DFT results

MACE-MPA-0 (machine-learned potential) run on lanthanum aluminum silicide (LaAlSi) [#187], lattice parameters set to LaAlGe values (remark: without LO-TO splitting) finished: highest-frequency Γ mode without LO–TO splitting = 380 cm^-1 [experiment: unstrained LaAlSi (body-centered tetragonal, LaPtGe-type, I41md): highest zone-centre phonon 422 cm⁻¹ (single crystal, 300 K, polarized Raman spectroscopy)]
PET-OMAD-S (machine-learned potential) run on Ga2InN2As [#44] (remark: without LO-TO splitting) finished: highest-frequency Γ mode without LO–TO splitting = 589 cm^-1
hybrid DFT (HSE06) run on hafnium aluminum selenide (HfAlSe) [#129] (remark: without LO-TO splitting) finished: highest-frequency Γ mode without LO–TO splitting = 397 cm^-1
DFT-PBEsol run on InAl3N3Sb [Pm] (remark: without LO-TO splitting) finished: highest-frequency Γ mode without LO–TO splitting = 758 cm^-1
hybrid DFT (HSE06) run on BaB2HfO6 [R-3] (remark: without LO-TO splitting) finished: highest-frequency Γ mode without LO–TO splitting = 1277 cm^-1
PET-OMAD-S+D3(BJ) (machine-learned potential) run on β-indium(II) selenide [#194], -0.5% axial strain in the [11-20] direction (remark: without LO-TO splitting) finished: highest-frequency Γ mode without LO–TO splitting = 230 cm^-1 [experiment: unstrained InSe (P63/mmc): highest zone-centre phonon 227 cm⁻¹ (micro-Raman at room temperature)]
MACE-MPA-0 (machine-learned potential) run on Pb6STe5 [#164] (remark: without LO-TO splitting) finished: highest-frequency Γ mode without LO–TO splitting = 202 cm^-1
DFT (r2SCAN) run on intermetallic La3In2 [#139] (remark: doubtful: it relaxed to a cell whose proportions differ from the given one's by over 8%; without LO-TO splitting) finished: highest-frequency Γ mode without LO–TO splitting = 108 cm^-1
DFT-PBEsol run on Sc2AlN3 [Pmmn] (remark: without LO-TO splitting) finished: highest-frequency Γ mode without LO–TO splitting = 710 cm^-1
DFT-PBEsol run on Ag6As2O6SeS [#146] (remark: without LO-TO splitting) finished: highest-frequency Γ mode without LO–TO splitting = 1009 cm^-1
DFT (r2SCAN) run on intermetallic Ti4PtLi [#123], (110) in-plane biaxial strain of -0.8% (remark: without LO-TO splitting) finished: highest-frequency Γ mode without LO–TO splitting = 398 cm^-1
hybrid DFT (HSE06) run on gold aluminum oxide (AuAlO2) [#33] (remark: without LO-TO splitting) finished: highest-frequency Γ mode without LO–TO splitting = 834 cm^-1